PtPdAgIn in Pmmm | GGA-PBEsol | average volume per atom: 16.2 Å³ per atom
Mg2BrI3 in Pm, +1.5% uniaxial strain along [010] | LDA | average volume per atom: 30.8 Å³ per atom
SnSe in P3m1, trigonal | rev-vdW-DF2 | average volume per atom: 29.8 Å³ per atom [expt.: SnSe (Fm-3m): volume = 27.27 Å³/atom (diffraction)]
SnPdS4 in C2/m, monoclinic | rev-vdW-DF2 | average volume per atom: 20.8 Å³ per atom
IrSb3 in Im-3, -2.4% biaxial strain in the (111) plane | SOGGA | average volume per atom: 24.0 Å³ per atom [expt.: unstrained IrSb3 (Im-3): volume = 24.76 Å³/atom (diffraction)]
NaTaO3 in R-3 | r²SCAN+D3(BJ) | average volume per atom: 12.6 Å³ per atom [expt.: NaTaO3 (Pnma): volume = 11.74 Å³/atom (diffraction)]
MnTi3 in Immm, orthorhombic | PET-OMAD-S (machine-learned potential) | average volume per atom: 14.6 Å³ per atom
Cd3SeTe2 in Pmm2, orthorhombic | PET-MAD-S 1.6 (machine-learned potential) | average volume per atom: 33.0 Å³ per atom
Ni2RhY in C2/m, monoclinic | GAM | average volume per atom: 15.7 Å³ per atom
Ba2SeH2 in P-3m1, trigonal | BEEF-vdW | average volume per atom: 28.1 Å³ per atom
SnNaBr3 in Cmc21, orthorhombic | rVV10 | average volume per atom: 32.1 Å³ per atom
Sn2Pb3SeTe4 in R-3m, rhombohedral, biaxially strained by -0.8% in the (11-20) plane | r²SCAN | average volume per atom: 32.4 Å³ per atom
SrCa3Sb8 in Cm | vdW-DF-cx | average volume per atom: 29.0 Å³ per atom
antifluorite Mg2Si | r²SCAN | average volume per atom: 21.1 Å³ per atom [expt.: volume = 21.22 Å³/atom (diffraction)]
Zn2ScSi in P4/mmm, tetragonal | LDA | average volume per atom: 14.8 Å³ per atom
ordered Al2Sn0.5Si0.5Te in I-4, tetragonal | PET-OMat-S (machine-learned potential) | average volume per atom: 29.0 Å³ per atom
PdScP in F-43m, cubic | GGA-PBEsol | average volume per atom: 17.3 Å³ per atom
Hf2O in P-3m1, trigonal | LDA | average volume per atom: 14.4 Å³ per atom
W2HfSi6 in C222, orthorhombic | HSE06 | average volume per atom: 14.1 Å³ per atom
TaHfSe2Te2 in P-3m1, trigonal | SCAN+rVV10 | average volume per atom: 25.9 Å³ per atom
Hf2Sn in Cmmm | GGA-PBEsol | average volume per atom: 21.0 Å³ per atom
ordered CuGa0.5In1.5 in P-4m2, tetragonal | MACE-MPA-0 (machine-learned potential) | average volume per atom: 20.7 Å³ per atom
Ga3InN3As in Cm, monoclinic, biaxially strained by +2% in the (010) plane | GGA-PBEsol | average volume per atom: 15.0 Å³ per atom
La2SSeH2 in P-3m1, trigonal | PET-OMat-S (machine-learned potential) | average volume per atom: 18.9 Å³ per atom